First-principles data

Gd₂CuO₄ in I4/mmm by RPBE → site-resolved spin magnetic moment of Gd 6.80 Bohr magnetons, site-resolved spin magnetic moment of Cu 0.07 Bohr magnetons
GdPd₃ in Pm3̄m by HSEsol → site-resolved spin magnetic moment of Gd 7.02 Bohr magnetons
CsGdHgSe₃ in Cmcm by optB86b-vdW → site-resolved spin magnetic moment of Gd 6.88 Bohr magnetons
GdPd in Cmcm by BLYP → site-resolved spin magnetic moment of Gd 6.94 Bohr magnetons
double perovskite Ba₂GdNbO₆ in I4/m by DFT-PBEsol → site-resolved spin magnetic moment of Gd 6.76 Bohr magnetons
Ca4GdO(BO3)3 in Cm by r²SCAN+D3 → site-resolved spin magnetic moment of Gd 6.84 Bohr magnetons
GdPt in Pnma by DFT-PBE → site-resolved spin magnetic moment of Gd 6.96 Bohr magnetons
Gd₃Ga₅O₁₂ garnet by vdW-DF3-opt2 → site-resolved spin magnetic moment of Gd 6.83 Bohr magnetons
BaGd2ZnO5 in Pnma by HSEsol → site-resolved spin magnetic moment of Gd 6.87 Bohr magnetons
GdAl2 in Fd-3m by B3LYP → site-resolved spin magnetic moment of Gd 7.22 Bohr magnetons
orthorhombic GdMnO₃ by HSEsol → site-resolved spin magnetic moment of Gd 6.86 Bohr magnetons, site-resolved spin magnetic moment of Mn 3.26 Bohr magnetons
C15 GdIr₂ by r²SCAN+D3 → site-resolved spin magnetic moment of Gd 7.10 Bohr magnetons
orthorhombic GdAlO₃ by RPBE → site-resolved spin magnetic moment of Gd 6.81 Bohr magnetons; vs measured: ordered moment = 6.1 μB (for Gd, below 0.83 of the Néel temperature, neutron diffraction)
GdIn3 in Pm-3m by PBE+D3 → site-resolved spin magnetic moment of Gd 7.01 Bohr magnetons
Gd(NO₃)(OH)₂ in P2₁ by r²SCAN+rVV10 → site-resolved spin magnetic moment of Gd 6.89 Bohr magnetons
GdSi in Pnma by r²SCAN+rVV10 → site-resolved spin magnetic moment of Gd 7.20 Bohr magnetons
GdAgGe in P6̄2m by rev-vdW-DF2 → site-resolved spin magnetic moment of Gd 6.95 Bohr magnetons
GdScS₃ in Pnma by LAK → site-resolved spin magnetic moment of Gd 7.00 Bohr magnetons
Gd₄GaSbS₉ in Aea2 by RPBE → site-resolved spin magnetic moment of Gd 6.90 Bohr magnetons
GdN in Fm3̄m by DFT-PBE → site-resolved spin magnetic moment of Gd 6.87 Bohr magnetons; vs measured: GdN (Fm-3m): ordered moment = 7 μB (film, 79.4 nm, for Gd, SQUID saturation magnetisation)
CsGdZnTe₃ in Cmcm by r²SCAN0 → site-resolved spin magnetic moment of Gd 7.07 Bohr magnetons
GdCd₄O(BO₃)₃ in Cm by r²SCAN+D3 → site-resolved spin magnetic moment of Gd 6.84 Bohr magnetons
GdAg₂ in I4/mmm by optB86b-vdW → site-resolved spin magnetic moment of Gd 6.99 Bohr magnetons
Ba₂GdInTe₅ in Cmc2₁ by r²SCAN+rVV10 → site-resolved spin magnetic moment of Gd 7.02 Bohr magnetons
LiGdF4 in I41/a by rVV10 → site-resolved spin magnetic moment of Gd 6.82 Bohr magnetons
C15 GdPt₂ by vdW-DF3-opt2 → site-resolved spin magnetic moment of Gd 6.93 Bohr magnetons
Gd₅Si₃ in P6₃/mcm by optB86b-vdW → site-resolved spin magnetic moment of Gd 7.11 Bohr magnetons
zircon GdVO₄ by DFT-r2SCAN → site-resolved spin magnetic moment of Gd 6.88 Bohr magnetons
GdScO3 in Pnma by optB88-vdW → site-resolved spin magnetic moment of Gd 6.79 Bohr magnetons
GdRh2Si2 in I4/mmm by vdW-DF-cx → site-resolved spin magnetic moment of Gd 7.00 Bohr magnetons
NaCl-type GdAs by LAK → site-resolved spin magnetic moment of Gd 7.05 Bohr magnetons
GdRh in Pm3̄m by HSEsol → site-resolved spin magnetic moment of Gd 7.10 Bohr magnetons, site-resolved spin magnetic moment of Rh 0.42 Bohr magnetons